* In6Ga2Se5S3 [P3m1]: LAK (remark: doubtful: it includes the strain energy of another functional's geometry) formation energy per atom -0.7 eV per atom
* Bi4PbTe7 [#164]: r2SCAN+D3(BJ) computed width of the largest electronic gap close to E_F 0.698 eV, computed HOMO-LUMO energy gap ΔE_HL 0.698 eV [lab value: band gap = 0.2 eV]
* cementite-type PPd3, tellurium atom occupying a phosphorus lattice site, substituted fraction x = 1/8: DFT (r2SCAN) substitution energy 1.7 eV
* AlIn2N3 [#156], neutral vacancy on the nitrogen sublattice (site 6 of 6), supercell of 36 atoms: DFT (r2SCAN) (remark: doubtful: the moment doesn't fit the electron count, so bands are partly filled on this k-mesh) computed width of the largest electronic gap close to E_F 0.774 eV, computed HOMO-LUMO energy gap ΔE_HL 0.000 eV
* aluminium nitride (AlN), (001) slab, thickness of about 10 Å, with substitution of the outermost Al by Sc: revPBE ionization potential 2.3 eV
* Al3Ni2Ru [#65]: DFT (PBEsol) lowest Γ-point phonon frequency excluding acoustic modes (imaginary reported as negative) 148.1 1/cm
* Mo3N4Ta3 [#99], (110) slab, t_film = 6.4 Å: DFT (PBEsol) density of states within about 0.2 eV of the Fermi energy 0.578 states/eV per atom
* CdHg2Te5Zn2 [#8], (010) slab, t_film = 6.6 Å: HSE06@PBE CBM depth below vacuum 3.4 eV
* beta-HgS [F-43m], (110) surface, 10.4 Å film: hybrid DFT (HSE06) computed direct band gap 1.338 eV [lab value: HgS (F-43m): optical gap = 0.54 eV (film, absorption edge from transmission and reflection)]
* HfN2OSi [#8]: DFT (PBE) hole eff. mass (directional harmonic avg.) 1.443 m₀
* Al3BN4 [#6]: DFT (PBEsol) highest phonon frequency at q = 0 for the cell used in the calculation 978.4 1/cm
* Al2LiNaO4 [#12], (010) slab, t_film = 7.1 Å: DFT (PBE) computed direct band gap 3.125 eV
* β-gallium mononitride, silicon atom occupying a nitrogen lattice site, substituted fraction x = 1/16: DFT (PBE) a 4.622 Å, doped-site bond distance d_avg, averaged over the 4 nearest neighbours 2.267 Å, volumetric strain based on volume per atom 4.891 %
* C3HfTa2 [#12], niobium atom occupying a tantalum lattice site, substituted fraction x = 1/10: DFT (PBE) density of states within about 0.4 eV of the Fermi energy 0.280 states/eV per atom
* NbO8Ti2V [#71]: DFT (PBE) total magnetic moment per atom 0.2 μ_B/atom
* Ta2NbTe6 [C2/m]: DFT (PBEsol) shortest interatomic distance d_min 2.660 Å
* Ge2Na6Zn [#12]: DFT (r2SCAN) volume 25 Å^3/atom
* Mg2O4SnZn [#123]: DFT (PBE) (remark: doubtful: it includes the strain energy of another functional's geometry) energy of mixing ΔE_mix (reference states: Mg3ZnO4 and Sn3ZnO4, both in space group Pm-3m) 185.5 meV atom⁻¹
* rutile titanium(IV) oxide, (001) slab, t_film = 4.4 Å: HSEsol computed E_gap 2.9 eV [lab value: bulk TiO2 (rutile, P42/mnm): band gap = 3.05 eV]
* LiH [R-3m], under -2.4% of biaxial strain in the (111) plane: DFT (PBEsol) (remark: doubtful) unit-cell edge length c 6.972 Å
* 3C-carborundum, (110) slab, slab thickness 12.4 Å, H-passivated: PBEsol+D3 computed direct band gap 1.708 eV [lab value: bulk SiC (3C, F-43m): smallest direct gap = 6.0 eV (298 K)]
* 2H-zinc monoselenide, bismuth atom occupying a selenium lattice site, +0.75% biaxial strain in the (0001) plane, 1/18 doping: revPBE+D3(BJ) (remark: doubtful: the moment doesn't fit the electron count, so bands are partly filled on this k-mesh) total spin magnetic moment of the cell 0.777 Bohr magnetons, largest single-site spin moment (m_max) 0.141 Bohr magnetons
* GePt2Si [#11], zinc atom occupying a platinum lattice site (site 2 of 2), with 25% zinc: PBEsol+SOC density of states within about 0.4 eV of the Fermi energy 0.286 states/eV per atom
* K5NaSb2 [#156]: MS2 energy of mixing ΔE_mix (reference states: Na3Sb and K3Sb, both in space group P63/mmc) 23.61 meV atom⁻¹